Simulation summary

zinc-blende CdTe [F-43m] by PBEsol => formation energy -0.37 eV per atom [measured: formation enthalpy = -102 kJ/mol, or -0.528 eV/atom (293 K)]
ScInN2 [P3m1] by PBE => formation energy -0.78 eV per atom
AgMo [P4/nmm] by PBE => formation energy 0.42 eV per atom
Zr2CB [P-3m1] by r2SCAN => formation energy -0.66 eV per atom
AlZr2N MAX phase by PBEsol => formation energy -1.21 eV per atom
AgNi2Sn [Fm-3m] by r2SCAN => formation energy -0.01 eV per atom
CuW3 [Pm-3m, no. 221] by PET-OMat-S (machine-learned potential) => formation energy 0.29 eV per atom
B2 AlCo [Pm-3m, no. 221] by LDA => formation energy -0.69 eV per atom [measured: formation enthalpy = -26.4 kcal/mol, or -0.572 eV/atom (298 K)]
Al3PN2 [P3m1, no. 156] by PET-OMAD-S (machine-learned potential) => formation energy -0.90 eV per atom
GaSc2N3 [Immm, no. 71] by WC => formation energy -1.63 eV per atom
Zr2CN [P-6m2, no. 187] by PBEsol => formation energy -1.31 eV per atom
ordered Ta0.5Nb0.5Mo [Cmm2, no. 35] by PET-OMAD-S (machine-learned potential) => formation energy -0.04 eV per atom
Al6TiTa [Cmmm, no. 65] by r2SCAN (remark: doubtful: it includes the strain energy of another functional's geometry) => formation energy -0.41 eV per atom
Zn2Pb [Fm-3m] by PBEsol => formation energy 0.33 eV per atom
CoBe5 [F-43m, no. 216] by r2SCAN (remark: doubtful: it includes the strain energy of another functional's geometry) => formation energy -0.15 eV per atom
Cd2MgSe3 [P3m1, no. 156] by PET-OMAD-S (machine-learned potential) => formation energy -0.78 eV per atom
MoNbSi4 [Cmmm, no. 65] by LDA => formation energy -0.55 eV per atom
ordered Hf0.25Zr0.25Ti0.5N [P4/mmm, no. 123] by r2SCAN => formation energy -1.88 eV per atom
Hf2CN [P-3m1, no. 164] by r2SCAN => formation energy -1.38 eV per atom
TiTa2C3 [Immm, no. 71] by PET-OMAD-S (machine-learned potential) => formation energy -0.84 eV per atom
MoWB [P3m1, no. 156] by PBEsol => formation energy -0.19 eV per atom
Ti2ZrN3 [I4/mmm, no. 139] by PET-OMAD-S (machine-learned potential) => formation energy -1.91 eV per atom
BaMg2P2 [P-3m1] by PBEsol => formation energy -0.96 eV per atom
ScGaAlN3 [P3m1] by PW91 => formation energy -1.02 eV per atom
La2Se2S [P-3m1, no. 164] by vdW-DF-cx (remark: doubtful: it relaxed to a cell whose proportions differ from the given one's by over 8%) => formation energy -2.07 eV per atom
Heusler SnNi2Sc by SCAN => formation energy -0.59 eV per atom
YPd2Si2 [I4/mmm] by PBEsol => formation energy -1.02 eV per atom
Pb3SrTe4 [Pm-3m, no. 221] by SCAN (remark: doubtful: it includes the strain energy of another functional's geometry) => formation energy -0.76 eV per atom
Mo3Nb2 [R-3m, no. 166] by PET-OMat-S (machine-learned potential) => formation energy -0.09 eV per atom
rock salt NbC [Fm-3m, no. 225] by PBE+SOC (remark: doubtful: it includes the strain energy of another functional's geometry) => formation energy -0.61 eV per atom [measured: formation enthalpy = -141 kJ/mol]
Al2InAs3 [P3m1, no. 156] by PET-OMAD-S (machine-learned potential) => formation energy -0.33 eV per atom
LaNiBN [P4/nmm] by r2SCAN => formation energy -1.04 eV per atom